Calculated properties

1. orthorhombic CrMnO4 (Cmmm, #65): PBEsol a 6.201 angstrom, cell parameter along the b axis 6.207 angstrom, c-axis length 2.849 angstrom
2. hexagonal In2TeSe (P6_3mc, #186), Sn_In (next to 1 In and 3 Te), substituted fraction x = 1/16: r²SCAN+D3(BJ) a 4.183 angstrom, c-axis length 17.46 angstrom, ⟨d⟩ from the doped site to its 4 NNs 2.882 angstrom, relative change in volume per atom 0.191 %
3. W3MoGeSi7 (Pm), Al substituting for Si (site 6 of 7), 14.3% Al: r2SCAN a 4.588 angstrom, cell parameter along the b axis 4.560 angstrom, c-axis length 7.919 angstrom, ⟨d⟩ from the doped site to its 10 NNs 2.656 angstrom, relative change in volume per atom 1.343 %
4. hcp Ag (P63/mmc): r2SCAN a 2.888 angstrom, c-axis length 4.797 angstrom, mass density 10.34 g cm⁻³, average nearest-neighbor distance 2.888 angstrom, minimum atomic pair distance r_min 2.888 angstrom [experimental value: a = 2.93, c = 4.79 Å (diffraction); Ag (Fm-3m): density = 10.49 g/cm³ (at STP)]
5. Nb6AlGa (Pm-3): r2SCAN a 5.166 angstrom
6. monoclinic K2PtS2 (C2/m, #12), Fe_Pt, substituted fraction x = 1/7: LDA a 7.739 angstrom, cell parameter along the b axis 9.164 angstrom, c-axis length 3.563 angstrom, ⟨d⟩ from the doped site to its 4 NNs 2.226 angstrom, relative change in volume per atom -0.501 %
7. tetragonal CsKH2F4 (I422, #97), Ba_K, substituted fraction x = 1/4: PBEsol a 5.984 angstrom, c-axis length 7.706 angstrom, ⟨d⟩ from the doped site to its 8 NNs 2.697 angstrom, relative change in volume per atom 7.131 %
8. In2AlN3 (Cmc21): PBEsol a 10.19 angstrom, cell parameter along the b axis 5.864 angstrom, c-axis length 5.447 angstrom, mass density 6.095 g cm⁻³, average nearest-neighbor distance 1.981 angstrom, minimum atomic pair distance r_min 1.893 angstrom